Simulation summary

Mn3Pt2Se8 (space group C2/m)
functional: r²SCAN
bulk elastic modulus: 43 GPa

(01-15) Ir3B surface (space group R-3c)
functional: r²SCAN
remark: perhaps lowered by a distortion
surface energy σ: 2.0 J m-2

AlF (aluminum monofluoride) (space group R-3)
functional: r²SCAN
cell volume per atom: 13 Å3/atom

Rh2O3(II)-type alumina
functional: r²SCAN
cell volume per atom: 8 Å3/atom
observed: Al2O3 (R-3c): volume = 8.53 Å³/atom (diffraction)

Tl5Si2 (space group Imma)
functional: r²SCAN
ρ: 9.37 g cm⁻³
signed distance to the hull of all other phases (positive above): 38 meV atom⁻¹
atomisation energy per atom: 2.78 eV atom⁻¹
electronic density of states at the Fermi level N(EF): 0.34 per eV per atom

MgCd2Te3 (space group Cmc2_1)
functional: HSE06
calculated minimum direct energy gap: 2.13 eV
ρ: 5.03 g cm⁻³
signed distance to the hull of all other phases (positive above): 4 meV atom⁻¹

Sr2Cu2IrO5 (space group Cmmm)
functional: r²SCAN
cell volume per atom: 14 Å3/atom

Y4Rh7Ge6 (space group C2/m)
functional: r²SCAN
ρ: 8.28 g cm⁻³
signed distance to the hull of all other phases (positive above): 56 meV atom⁻¹
atomisation energy per atom: 5.52 eV atom⁻¹
electronic density of states at the Fermi level N(EF): 0.38 per eV per atom

Zn2Ni2O5 (space group Cm)
functional: r2SCAN+U
enthalpy of formation: -1.3 eV atom⁻¹

ScAlTiO5 (space group P4/nmm)
functional: r²SCAN
magnetic moment: 0.0 μB/atom

Fe5In3O12 (space group P-31m)
functional: r2SCAN+U
enthalpy of formation: -1.8 eV atom⁻¹

HfTa2Sn3 (space group Cmmm)
functional: r²SCAN
calculated Eg: 0.0 eV

Cr2RuS5 (space group C2/c)
functional: r2SCAN+rVV10
enthalpy of formation: -0.8 eV atom⁻¹

AgCuInGaS4 (space group I-4)
functional: r²SCAN
magnetic moment: 0.0 μB/atom

BeB4O6(OH)2 (space group P21)
functional: HSE06
calculated Eg: 9.4 eV

BaCa2MnPHF4 (space group R3m)
functional: r²SCAN
E(lowest non-FM order) − E(FM): -200 meV per magnetic atom

Nb2W3Mo4 (space group P-3m1)
functional: linear response in r2SCAN
electron-phonon coupling constant λ (r2SCAN): 0.25

SrMo2O6 (space group Pnma)
functional: r²SCAN
enthalpy of formation: -2.5 eV atom⁻¹

Li4CrSi5N10 (space group Cm)
functional: r²SCAN
magnetic moment: 0.0 μB/atom

Cu12ZrV4Se16 (space group I-43m)
functional: r²SCAN
magnetic moment: 0.1 μB/atom

ZnSc2CrO6 (space group P2_1/c)
functional: r2SCAN+U
calculated minimum direct energy gap: 0.73 eV

Li2Co (space group R-3m)
functional: r²SCAN
enthalpy of formation: 0.2 eV atom⁻¹

K2O (potassium oxide) (space group P-62m)
functional: r²SCAN
ρ: 2.68 g cm⁻³
signed distance to the hull of all other phases (positive above): 44 meV atom⁻¹
atomisation energy per atom: 2.64 eV atom⁻¹
observed: K2O (Fm-3m): cohesive energy = 789 kJ/mol (atomization enthalpy from thermochemical formation enthalpies); K2O (cubic, Fm-3m): density = 2.32 g/cm³ (293 K, listed as specific gravity)

Ac2NI3 (space group Pbcn)
functional: vdW-DF-cx
ρ: 6.87 g cm⁻³
signed distance to the hull of all other phases (positive above): 8 meV atom⁻¹

CuZn3O3 (space group Cm)
functional: r²SCAN
ρ: 6.19 g cm⁻³
signed distance to the hull of all other phases (positive above): 56 meV atom⁻¹
atomisation energy per atom: 3.75 eV atom⁻¹
electronic density of states at the Fermi level N(EF): 0.06 per eV per atom

Cu2MgSiTe4 (space group I-42m)
functional: r²SCAN
cell volume per atom: 28 Å3/atom

NaOsWO6 (space group R3)
functional: HSE06
maximum atomic magnetic moment μ_max: 1.16 μB
magnetization: 0.00 T
E(lowest non-FM order) − E(FM): -243.4 meV per magnetic atom

PrZrCl7 (space group P-1)
functional: r2SCAN+rVV10
remark: 4f levels left out
calculated minimum direct energy gap: 3.77 eV

Au3Ga4Al2 (space group P-3m1)
functional: r²SCAN
magnetic moment: 0.0 μB/atom

Cr2ReO6 (space group P4_2/mnm)
functional: r2SCAN+U
shear modulus G: 121 GPa
elastic modulus (E): 310 GPa

Fe3As4 (space group C2/m)
functional: r2SCAN+rVV10
ρ: 7.58 g cm⁻³
atomisation energy per atom: 3.95 eV atom⁻¹
electronic density of states at the Fermi level N(EF): 0.367 per eV per atom

LiMn6O12 (space group P2/m)
functional: HSE06
remark: the magnetic order is undecided
maximum atomic magnetic moment μ_max: 3.24 μB
magnetization: 0.47 T